First-principles data

1. orthorhombic Al$_3$Ga$_5$NSb$_7$ (#25): vdW-DF2 electronic density of states near the Fermi level (within about 0.4 eV) 0.159 states/eV per atom
2. NbFeIr2 (P4/mmm): DFT-HSE06 electronic density of states near the Fermi level (within about 0.2 eV) 0.252 states/eV per atom, spin polarization near E$_F$ -53.26 %, largest atomic spin magnetic moment 3.258 Bohr magnetons
3. Ge3Si4C3 (R3m), at 1.5 GPa: DFT-r2SCAN V/N 14.8 Å³/atom
4. orthorhombic lead(II) oxide, uniaxial [010] strain of +2%, laterally clamped: DD-RSH-CAM optical absorption threshold at 10 per micron 3.877 eV, reflectance at 589 nm 17.99 %, optical constant n at 589 nm 2.473, k (589 nm) 0.000, optical constant n at 193 nm 2.006, k (193 nm) 1.708 [measured: unstrained PbO (Pbcm): refractive index 2.61 (mineral optics)]